Computed values

Compound	Space group	System	Functional	Remark	Result	experiment
Pb2Sn2HgSe5	No. 8	-	BEEF-vdW	doubtful	mean electron effective mass 0.23 electron masses	-
RuGe2Al6	No. 189	-	PET-OMat-S (machine-learned potential)	-	lowest optical phonon at the zone centre (negative if imaginary) 71.15 cm⁻¹	-
V6C3N2	No. 12	-	DFT-PBEsol	-	density of states within about 0.4 eV of the Fermi level 0.589 states/eV per atom; shear modulus (Hill average) 174.0 GPa; Young's modulus (Hill average) 428.9 GPa; Poisson's ratio (Hill average) 0.233; longitudinal speed of sound in a polycrystal 9.134 km/s; transverse speed of sound in a polycrystal 5.391 km/s	-
Pb4SSe3	No. 160	-	DFT-HSE06	-	calculated smallest direct gap 1.962 eV	-
RhIn2	No. 123	-	DFT-PBEsol	-	calculated band gap 0.00 eV	-
Sr2CaInN3	No. 123	-	BEEF-vdW	without LO-TO splitting	highest zone-center phonon frequency 607 cm⁻¹	-
LaCo2Ga2B	P4/mmm	-	optB88-vdW	-	net magnetic moment 0.21 μB per atom	-
K2RuZnC6N6	No. 225	-	DFT-PBEsol	-	mean electron effective mass 0.67 electron masses	-
CaCdGe	No. 129	-	r²SCAN-L	-	formation energy -0.48 eV per atom	-
TaFe4Pd	No. 216	-	rev-vdW-DF2	-	net magnetic moment 1.06 μB per atom	-
Ta2VMoGa2	No. 115	on the lattice of Hf2VMoGa2	DFT-r2SCAN	without LO-TO splitting	highest zone-center phonon frequency 269 cm⁻¹	-
Ag2CrO2	No. 164	-	PBEsol+DMFT	-	largest lasting moment of a d shell in the paramagnet 2.884 μB; largest instantaneous moment of a d shell 3.046 μB	-
AuCu2SbS4	I-42m	-	DFT-HSE06	-	formation energy -0.20 eV per atom	-
gamma-InSe	R3m	-1.2% biaxial strain in the (0001) plane	rev-vdW-DF2	-	calculated band gap 0.37 eV	unstrained InSe (R3m): band gap 1.26 eV (300 K, Photoluminescence)
LaY2O4I	P4/mmm	on the lattice of LaSb2O4I	r²SCAN+D3(BJ)-ATM	-	calculated band gap 2.25 eV	-
Na2MoOF5	No. 107	-	LDA+U+SOC	-	largest spin moment on one atom 0.896 μB; largest orbital moment on one atom, in size 0.069 μB	-
Hf3SiO8	P-43m	-	AM05	-	calculated band gap 4.28 eV	-
Cd2SeTe	No. 115	-1.5% uniaxial strain along [001]	DFT-HSE06	-	calculated band gap 1.35 eV	-
RbTlI2O6	No. 6	on the lattice of KRbI2O6	DFT-HSE06	-	mean distance to the nearest neighbour 2.041 Å; mean distance from the Tl site to its 12 nearest neighbours 3.259 Å	-
Ti7InN2	No. 225	-	WC	-	calculated band gap 0.00 eV	-
Cs2TeI4	No. 139	-	DFT (LDA)	-	volume 46.6 Å³ per atom	-
Y4SeS5	No. 8	-	r²SCAN+D3(BJ)	-	mean electron effective mass 0.45 electron masses	-
GaAl3SbAs3	R3m	-	DFT-r2SCAN	without LO-TO splitting	highest zone-center phonon frequency 370 cm⁻¹	-
Pt2CoIn	No. 123	-	MS1	-	formation energy -0.38 eV per atom	-
W2Ti2S7Se	P3m1	-1.5% biaxial strain in the (0001) plane	r²SCAN+D3(BJ)	-	volume 18.4 Å³ per atom	-
CdSb2	No. 96	-	DFT-PBEsol	without LO-TO splitting	highest zone-center phonon frequency 182 cm⁻¹	-
TiSi	No. 123	on the lattice of TiAl	GAM	without LO-TO splitting	highest zone-center phonon frequency 325 cm⁻¹	-
LuIn2Al	No. 123	-	rVV10	-	formation energy -0.26 eV per atom	-
C15 TaV2	Fd-3m	-	r²SCAN+rVV10	-	formation energy -0.12 eV per atom	-
Ta2VFeCo2	No. 12	-	DFT-PBEsol	-	longitudinal speed of sound in a polycrystal 5.802 km/s; transverse speed of sound in a polycrystal 3.129 km/s; elastic Debye temperature 445.0 K	-
YCo2Sn	No. 225	-	DFT-r2SCAN	-	lowest optical phonon at the zone centre (negative if imaginary) 139.9 cm⁻¹	-
L12 Ni3Co	-	-	DFT-PBEsol	-	net magnetic moment 0.91 μB per atom	Co0.25Ni0.75 (alloy, fcc, Fm-3m): saturation moment per atom 0.876 μB (298 K)